Calculated properties

cubic AlP, +1.2% shear, axes [110] and [001] by HSE06 hybrid DFT => computed lowest direct band-gap energy E_dir 4.146 eV; vs expt.: unstrained AlP (zincblende, F-43m): smallest direct gap 3.63 eV (4 K, optical)
ordered Ge₀.₁₂₅Si₀.₈₇₅ in I4̄2m, tetragonal by PBE0@PBE => computed lowest direct band-gap energy E_dir 1.827 eV
AlB3N4 in P-4m2 by PBE+D3(BJ) => computed lowest direct band-gap energy E_dir 3.473 eV
zinc-blende InP, (001) in-plane biaxial strain of +1.5%, no out-of-plane cell relaxation by GW (G0W0 from LDA) => computed lowest direct band-gap energy E_dir 1.012 eV; vs expt.: unstrained InP (sphalerite, F-43m): band gap 1.35 eV (at Γ)
cassiterite (SnO₂), -0.8% (001) biaxial strain by HSE06@PBE => computed lowest direct band-gap energy E_dir 2.779 eV; vs expt.: unstrained SnO2 (P42/mnm): band gap 3.59 eV
B1 LiCl by GW (G0W0 from PBE) => computed lowest direct band-gap energy E_dir 9.081 eV; vs expt.: band gap 9.4 eV (rock salt, mostly low-temperature values)
NaInSe2 in I4/mcm by HSE06@PBE => computed lowest direct band-gap energy E_dir 2.320 eV
Al₂S₃ in R3̄c, rhombohedral by HSEsol => computed lowest direct band-gap energy E_dir 3.662 eV; vs expt.: Al2S3 (P61): band gap 4.1 eV
α-B in R3̄m, rhombohedral, at p = 5 GPa by DFT (PBEsol) => computed lowest direct band-gap energy E_dir 1.558 eV; vs expt.: B (amorphous): smallest direct gap 1.38 eV (film, from spectral dependence of imaginary permittivity, optical constants)
rock-salt CaTe, (111) in-plane biaxial strain of -3%, no out-of-plane cell relaxation by PBE+rVV10L => computed lowest direct band-gap energy E_dir 2.377 eV
NaLi₂Sb in Fm3̄m, cubic by r2SCAN meta-GGA => computed lowest direct band-gap energy E_dir 2.497 eV
CsAu in Pm3̄m, cubic, +2.4% (110) biaxial strain by HSE06@PBE => computed lowest direct band-gap energy E_dir 1.535 eV
rock-salt RbF in Fm-3m by GW (G0W0 from PBE) => computed lowest direct band-gap energy E_dir 9.111 eV; vs expt.: band gap 10.0 eV (cubic NaCl)
cubic BaF₂, uniaxial [110] strain of -1.5% by HSE06@PBE => computed lowest direct band-gap energy E_dir 8.998 eV; vs expt.: unstrained BaF2 (fluorite, Fm-3m): smallest direct gap 11.0 eV (single crystal, Γ15-Γ1 interband transition, above exciton peak, reflection spectra)
rock-salt KF by GW (G0W0 from PBEsol) => computed lowest direct band-gap energy E_dir 9.871 eV; vs expt.: band gap 10.8 eV
Hg₂ZnTe₃ in P3m1, trigonal by HSE06 hybrid DFT => computed lowest direct band-gap energy E_dir 0.337 eV
CdS in P6₃mc, hexagonal by PBE+D3 => computed lowest direct band-gap energy E_dir 1.129 eV; vs expt.: CdS (sphalerite, F-43m): band gap 2.42 eV (298 K)
LiGaSi in F-43m by LAK => computed lowest direct band-gap energy E_dir 1.633 eV
cubic BAs in F4̄3m, cubic, at p = 2.5 GPa by HSE06 hybrid DFT => computed lowest direct band-gap energy E_dir 4.162 eV; vs expt.: BAs (F-43m) at ambient pressure: smallest direct gap 4.12 eV (298 K, ellipsometry)
stishovite (SiO₂) by HSE06@PBE => computed lowest direct band-gap energy E_dir 7.514 eV; vs expt.: optical gap 8.75 eV (single crystal, 290 K, optical absorption threshold)
ZrSiC₂ in R3m, rhombohedral, at p = 5 GPa by mBJ => computed lowest direct band-gap energy E_dir 1.530 eV
zinc-blende BeS in F-43m, at 9 GPa by DFT (PBEsol) => computed lowest direct band-gap energy E_dir 5.538 eV
LaCuSe₂ in R3̄m, rhombohedral by MS2 => computed lowest direct band-gap energy E_dir 2.420 eV
fluorite CeO₂, +2% (001) biaxial strain by LAK => computed lowest direct band-gap energy E_dir 2.080 eV; vs expt.: unstrained CeO2 (cubic fluorite, Fm-3m): smallest direct gap 3.27 eV (powder, UV-vis absorption)
CuPt-ordered GaAlAs2 in R3m by HSE06@PBE => computed lowest direct band-gap energy E_dir 1.627 eV
cubic KTaO₃, at p = 2 GPa by HSE06@PBE => computed lowest direct band-gap energy E_dir 4.584 eV; vs expt.: KTaO3 (Pm-3m) at ambient pressure: smallest direct gap 4.15 eV (295 K, spectroscopic ellipsometry)
Al3P2N in P3m1 by rSCAN => computed lowest direct band-gap energy E_dir 0.476 eV
2H-SiC, uniaxial [0001] strain of +1.2% by DFT-LDA => computed lowest direct band-gap energy E_dir 4.073 eV; vs expt.: unstrained SiC (cubic, F-43m): smallest direct gap 6.0 eV (300 K)
smithsonite (ZnCO3) in R-3c by HSE06@PBE => computed lowest direct band-gap energy E_dir 6.863 eV
B1 NaBr, uniaxial [001] strain of +1% by HSE06@PBE => computed lowest direct band-gap energy E_dir 5.282 eV; vs expt.: unstrained NaBr (rock-salt, Fm-3m): band gap 7.5 eV (approximate)
B₂AsSb in P4̄m2, tetragonal, (001) in-plane biaxial strain of -2.25%, no out-of-plane cell relaxation by PBE0 => computed lowest direct band-gap energy E_dir 2.231 eV
MgZn2O3 in P3m1, +1.5% uniaxial strain along [0001], other dimensions held by PBE+U => computed lowest direct band-gap energy E_dir 2.075 eV; vs expt.: MgZn2O3 (alloy, P63mc): band gap 3.99 eV (film, optical transmission)